We ran HSE06 with spin–orbit coupling on the GaAs/In0.625Al0.3125Ga0.0625P heterojunction on a (001) GaAs substrate and found that its electron barrier from the first layer into the second is 0.284 eV, its hole barrier from the first layer into the second is 0.586 eV, its theoretical first layer's gap is 1.30 eV and its theoretical second layer's gap is 2.17 eV.
When Pm-3m ErMg(110) on P4mm PbTiO3(100) is calculated with r²SCAN+rVV10 (remark: this method failed a lab check: work of separation), the work of separation is 2.67 J/m².
We ran HSE06 with spin–orbit coupling on the HgCdS (Hg fraction 0.1875)/MgSe heterojunction on a (001) InP substrate and found that its electron barrier from the first layer into the second is 1.45 eV, its hole barrier from the first layer into the second is 0.342 eV, its theoretical first layer's gap is 1.73 eV and its theoretical second layer's gap is 3.52 eV.
When an amorphous SiO2/HfO2 stack with an oxide layer whose cations are 75% actinium and 25% cesium is calculated with r²SCAN (remark: a learned potential made the glass), the threshold shift is -0.971 V, the added thickness is 3.51 Å and the energy per cation from its crystalline oxide is -0.854 eV.
We ran r²SCAN+rVV10 with HSE06 band edges on 1L-CdCl2/1L-Bi2Se3 (remark: this method failed a lab check: barrier for holes) and found that its hole barrier from the lower sheet into the upper is 2.61 eV.
When the AgTaO3/PbHf0.25Ge0.75O3 heterojunction on a (001) PbHf0.25Ge0.75O3 substrate is calculated with a dielectric-dependent hybrid with spin–orbit coupling (remark: this method failed a lab check: barrier for electrons), the electron barrier from the first layer into the second is -0.0400 eV.
We ran r²SCAN+rVV10 with HSE06 band edges on a hexagonal Nd(0001)/hexagonal ZnO(0001)A Schottky contact (remark: this method failed a lab check: a barrier's change between two metals on one substrate; 4f levels left out) and found that its electron barrier is 0.306 eV and its hole barrier is 2.22 eV.
When P63/mmc Hf2S(0001) on F-43m VFeSb(110) is calculated with r²SCAN+rVV10, the shortest distance across is 2.46 Å and the interface dipole is 0.433 eV.
When tetragonal BaTiO3(100) with a tetragonal LaOF(001) overlayer is calculated with r²SCAN+rVV10, the work of separation is 2.04 J/m², the shortest distance across is 1.92 Å and the interface dipole is 1.07 eV.
When the tetragonal TlInSe2(110)/CaFe2O4-type SrY2O4(100) heterojunction is calculated with r²SCAN+rVV10 with HSE06 band edges, the valence offset (film less substrate) is 1.56 eV and the conduction offset (film less substrate) is -2.79 eV.
When the orthorhombic CaZrO3(100)/orthorhombic InBr(110) heterojunction is calculated with r²SCAN+rVV10 with HSE06 band edges, the valence offset (film less substrate) is -3.36 eV and the conduction offset (film less substrate) is 0.970 eV.
We ran HSE06 with r²SCAN's spin-orbit shift on HfSe3 on MoTeS and found that its theoretical lower sheet's gap is 1.49 eV and its theoretical upper sheet's gap is 1.05 eV.
We ran r²SCAN+rVV10 with HSE06 band edges on P63mc MgTe(10-10) on Fm-3m Xe(111) and found that its valence offset (film less substrate) is 2.27 eV and its conduction offset (film less substrate) is -1.59 eV.
We ran r²SCAN+rVV10 on tetragonal CaHCl(001) with an α-BaCu2S2(001) overlayer and found that its work of separation is 0.341 J/m², its shortest distance across is 3.09 Å and its interface dipole is -0.310 eV.
We ran r²SCAN+rVV10 with HSE06 band edges on a fcc Au(111)/orthorhombic SrCaSi(100) Schottky contact (remark: this method failed a lab check: a barrier's change between two metals on one substrate) and found that its electron barrier is 0.686 eV and its hole barrier is 0.155 eV.
When Fm-3m Ag(111) on R-3c Ba3W2O9(11-23) is calculated with r²SCAN+rVV10, the shortest distance across is 2.44 Å and the interface dipole is 0.782 eV.
Experiment gives Gd2ZnTiO6 (P21/c) a band gap of 3.8 eV (powder, diffuse reflectance). When Gd2ZnTiO6 (space group P21/c) is calculated with HSE, the theoretical least direct gap is 4.80 eV and the theoretical band gap with spin-orbit coupling is 4.79 eV.
We ran r²SCAN+rVV10 on orthorhombic ScAlO3(100) with a tetragonal HfO2(100) overlayer, fit 2 and found that its work of separation is 2.50 J/m², its shortest distance across is 1.92 Å and its interface dipole is -0.216 eV.
When rhombohedral RbPrSe2(0001) with a tetragonal BaTe3(101) overlayer, fit 3 is calculated with r²SCAN+rVV10, the work of separation is 0.425 J/m², the shortest distance across is 2.76 Å and the interface dipole is 2.51 eV.
We ran r²SCAN+rVV10 on trigonal BaMg2P2(10-11) with a fcc Ni(111) overlayer (remark: this method failed a lab check: work of separation) and found that its work of separation is 1.59 J/m².
We ran r²SCAN+rVV10 on P21/m MoTe2(001) on P-1 HfZrO4(110) [baddeleyite (110)] (remark: this method failed a lab check: work of separation) and found that its work of separation is 0.423 J/m².
We ran r²SCAN+rVV10 on cubic NaBr(100) with a sulvanite-type Cu3TaTe4(100) overlayer and found that its work of separation is 0.477 J/m², its shortest distance across is 2.62 Å and its interface dipole is 0.309 eV.
We ran HSE06 with spin–orbit coupling on the In0.8125Al0.1875As0.4375P0.5625/In0.75Al0.25As0.625P0.375 heterojunction on a (110) InP substrate and found that its electron barrier from the first layer into the second is 0.00994 eV, its hole barrier from the first layer into the second is -0.0706 eV, its theoretical first layer's gap is 1.30 eV and its theoretical second layer's gap is 1.24 eV.
When the tetragonal RbAgO(100)/cubic InP(110) heterojunction is calculated with r²SCAN+rVV10 with HSE06 band edges, the valence offset (film less substrate) is -0.754 eV and the conduction offset (film less substrate) is 0.745 eV.
We ran r²SCAN+rVV10 on orthorhombic SrN6(011) with a cubic BaMoO3(100) overlayer and found that its shortest distance across is 2.19 Å and its interface dipole is -0.394 eV.
When hexagonal ZnO(11-20) with a γ-Bi2MoO6(100) overlayer, fit 2 is calculated with r²SCAN+rVV10, the work of separation is 1.47 J/m², the shortest distance across is 1.96 Å and the interface dipole is 0.463 eV.
When P63/mmc Co(0001) on P-3m1 BaMg2P2(0001), fit 2 is calculated with r²SCAN+rVV10 (remark: this method failed a lab check: work of separation), the work of separation is 1.65 J/m².
When the rhombohedral ZnPtF6(01-12)/monoclinic ScAl3N4(010) [wurtzite (11-20)] heterojunction is calculated with r²SCAN+rVV10 with HSE06 band edges, the valence offset (film less substrate) is -1.01 eV and the conduction offset (film less substrate) is -1.78 eV.
We ran r²SCAN+rVV10 on rhombohedral Al2O3(01-12) with a monoclinic ZnWO4(010) overlayer and found that its work of separation is 1.79 J/m², its shortest distance across is 1.95 Å and its interface dipole is -0.787 eV.
We ran HSE06 with spin–orbit coupling on the AlGaN (Al fraction 0.1875)/AlGaN (Al fraction 0.5) heterojunction on a (0001) Al0.1875Ga0.8125N substrate and found that its electron barrier from the first layer into the second is 0.361 eV, its theoretical first layer's gap is 3.60 eV and its theoretical second layer's gap is 4.20 eV.
When the InAs/In0.4375Al0.375Ga0.1875As heterojunction on a (001) InP substrate is calculated with HSE06 with spin–orbit coupling, the electron barrier from the first layer into the second is 0.558 eV, the hole barrier from the first layer into the second is 0.323 eV, the theoretical first layer's gap is 0.319 eV and the theoretical second layer's gap is 1.20 eV.
When P213 CoSi(100) on Pnma BaBr2(100) is calculated with r²SCAN+rVV10 (remark: this method failed a lab check: work of separation), the work of separation is 0.602 J/m².